Computed values

Compound	Space group	Case	Method	Atomic volume [Å³/atom]	measured
AlAs5Ga2In2	I-4m2	-	PET-OMat-S (machine-learned potential)	26.0	-
Pd3Zn	P-6m2	-	PBEsol	14.3	-
alpha-cristobalite silica	P4_12_12	-0.5% biaxial strain in the (001) plane	non-SCC DFTB (tight binding)	13.4	unstrained SiO2 (P41212): volume 14.40 Å³/atom (338 K, diffraction)
Ti6SeO5	P-62m	-2% biaxial strain in the (10-10) plane	r²SCAN	10.6	-